First-principles data

compound	space group	method	volume [Å³ per atom]	expt.
monoclinic CrNa₂PuS₄	P2/m	DFT-r2SCAN	21	-
Sr2Pt3Ga4Sn	P-4m2	DFT-r2SCAN	21	-
tetragonal CaSn	I4/mmm	DFT-r2SCAN	28	-
cubic Al₈Rh₄Ti₃	Fm-3m	DFT-r2SCAN	15	-
triclinic HNpO₆Sr₂	P1	DFT-r2SCAN	15	-
rhombohedral Cs₄CuKSb₂	R-3m	r²SCAN+rVV10	42	-
orthorhombic I₇Ta₃	Cmce	r²SCAN+rVV10	35	volume 33.87 Å³/atom (diffraction)
monoclinic Ba₃Mo₂O₉Zn	C2	r²SCAN+U	14	-